KNa5P2 [P-6m2] was studied in GGA-PBEsol, where its G_Hill equals 6.59 GPa, its Hill Young's modulus E_H equals 18.02 GPa, its ω_max(Γ) of the simulation cell equals 245.1 cm⁻¹ and its isotropic Poisson ratio (VRH) equals 0.367. Within HSE06, a Cr1 Nb1 Te5(0 1 0) slab [P2_1/m] (9.3 Å film) (remark: doubtful: it includes the strain energy of another functional's geometry) is found to have a surface energy of 0.62 J/m². Within r2SCAN+rVV10, Fe1 O6 Pb2 Sn1 [R3] is found to have a ρ of 7.438 g/cc, a mean NN distance of 2.014 angstrom, an a of 5.277 angstrom, an average bond length from Fe to its 6 closest atoms of 1.942 angstrom and an average bond length from Sn to its 6 closest atoms of 2.058 angstrom. Within r²SCAN, S-site As (site 2 of 3) in Be1 S3 Se3 Zn5 [Cm] (1 in 9) is found to have an a of 16.71 angstrom, a b-axis lattice constant of 3.868 angstrom, a unit cell dimension c of 7.747 angstrom, an average nearest-neighbor distance at the 4-coordinate dopant site of 2.382 angstrom and a lattice volume change on a per-atom basis of 0.879 %. Li2 Ra1 S4 Si1 [I-42m] was studied in GGA-PBEsol, where its θ_D from the mean sound velocity equals 279.8 K. a Cr1 In1 O3(1 0 0) slab [Pnma] (10.7 Å film) was studied in r²SCAN (remark: not the ground state), where its largest local spin magnetic moment μ_spin equals 2.547 Bohr magnetons. an Al1 Ge2 Pt7(1 0 0) slab [I4/mmm] (7.9 Å film) was studied in HSE06 (remark: doubtful: it includes the strain energy of another functional's geometry), where its surface energy equals 1.58 J/m². ZrAuIn [F-43m] was studied in MACE-MPA-0 (machine-learned potential), where its mean atomic volume equals 23.2 Å³/atom. Pb on a lattice site (site 1 of 2) in Ge [P4_32_12] (1 in 48) was studied in rVV10, where its calculated largest spacing between adjacent energy levels near the Fermi level equals 0.238 eV and its calculated energy gap between occupied and unoccupied states equals 0.238 eV. Within r2SCAN+SOC, Ba3 O8 P1 Ti3 [P1] (far pair) (remark: doubtful: it includes the strain energy of another functional's geometry) is found to have a binding energy E_b of the defect pair (negative for attraction) of -1.664 eV. a Hf1 Sc5 Zn6(0 1 0) slab [Cmmm] (20.9 Å film) was studied in r²SCAN, where its electronic density of states near the Fermi level (within about 0.2 eV) equals 0.939 states/eV per atom. Within LDA, an Ag2 Se3 Si1(1 0 0) slab [Cmc2_1] (6.0 Å film) (remark: doubtful: it includes the strain energy of another functional's geometry) is found to have a surface energy of 0.25 J/m². Ca4Al3GaO10 [Cm] was studied in r²SCAN, where its mean atomic volume equals 11.5 Å³/atom. Within GGA-PBEsol, a neutral B interstitial in HfTa5C5 [C2/m] (33-atom cell) is found to have an electronic density of states near the Fermi level (within about 0.4 eV) of 0.295 states/eV per atom. an Al1 Ir1 Rh1 Zn1(1 1 0) slab [F-43m] (6.3 Å film) was studied in r²SCAN, where its electron work function equals 4.85 eV. Bi1 Ga1 O6 Te1 [P312] was studied in HSE06, where its calculated lowest direct band-gap energy E_dir equals 3.832 eV and its orientationally averaged effective hole mass (harmonic average) equals 0.559 m₀. When Bi1 Ga1 O6 Te1 (P312) is measured, the band gap is 3.49 eV (298 K, UV-vis diffuse reflectance). Within HSE06, Co1 Fe2 Pd3 [P4/mmm] (remark: doubtful: it includes the strain energy of another functional's geometry) is found to have a formation energy per atom of -0.33 eV/atom. Within LDA, Y-site Sb in T-YNbO4 (1 in 8) (remark: doubtful: the cell's symmetry or starting geometry may have kept it from a lower structure) is found to have a calculated largest spacing between adjacent energy levels near the Fermi level of 3.066 eV and a calculated energy gap between occupied and unoccupied states of 3.066 eV. In the lab, undoped YNbO4 (C2/c) shows an optical gap of 4.4 eV (luminescence excitation spectrum). Se substituting for N (site 4 of 4) in HfZr7N8 [C2/m] (1 in 24) was studied in HSE12, where its electronic density of states near the Fermi level (within about 0.4 eV) equals 0.271 states/eV per atom. Within r²SCAN, a neutral Al antisite on the Rh site in Al2 Hf3 In1 Ni1 Rh2 [Cm] (27-atom cell) is found to have an average outward displacement of the defect's nearest neighbors of 0.068 angstrom and a largest displacement of a host atom of 0.155 angstrom. Ga1 In3 P3 Sb1 [Amm2] was studied in r²SCAN, where its bulk elastic modulus equals 64 GPa. Si-site Sb in Se1 Si1 Th1 [I4/mmm] (1 in 10) was studied in PET-OMat-S (machine-learned potential), where its substitutional energy equals -0.39 eV. Within r²SCAN, an Ag3 Ga1 Sr1(1 0 0) slab [I4mm] (4.7 Å film) is found to have an electronic density of states near the Fermi level (within about 0.2 eV) of 0.520 states/eV per atom. an As2 Ba1 Ca1 Zn1(1 1 0) slab [Cmc2_1] (16.7 Å film) was studied in GGA-PBEsol, where its EA equals 2.07 eV. Within GGA-PBEsol, a neutral C antisite on the Sn site in zinc-blende SnC [F-43m] (32-atom cell, C-rich) is found to have a formation energy of 5.15 eV. Within GGA-PBEsol, Rb5AuO2Te [P4/mmm] is found to have a mean atomic volume of 33.0 Å³/atom. Within HSE06, Pt-site Al (site 1 of 2) in a sheet of Pt2 Se8 Sn1 Ti1 (1 in 6) is found to have an electron work function of 6.09 eV. Ti-site Fe (site 2 of 2) in N2 Ti4 Zr1 [R-3m] (1 in 16) was studied in LDA, where its electronic density of states near the Fermi level (within about 0.4 eV) equals 0.925 states/eV per atom, its near-E_F spin polarization equals -3.82 %, its net spin magnetisation per cell equals 1.378 Bohr magnetons and its largest local spin magnetic moment μ_spin equals 1.923 Bohr magnetons. A (001) film of GeTe2 (about 12 Å thick) was studied in vdW-DF2, where its ionization energy equals 5.25 eV. Within HSE06, a C2 Hf4 N3 Zr1(1 0 0) slab [C2/m] (9.3 Å film) is found to have an electronic density of states near the Fermi level (within about 0.2 eV) of 0.260 states/eV per atom. a Ge1 Si3 W2(1 0 0) slab [P2_1/m] (9.1 Å film) was studied in PET-OMAD-S (machine-learned potential), where its surface energy equals 2.42 J/m². Within optB88-vdW, a Ba1 Cu1 Ge1 Sr1(11-20) slab [R3m] (8.6 Å film) (remark: doubtful: it includes the strain energy of another functional's geometry) is found to have a surface energy of 0.60 J/m².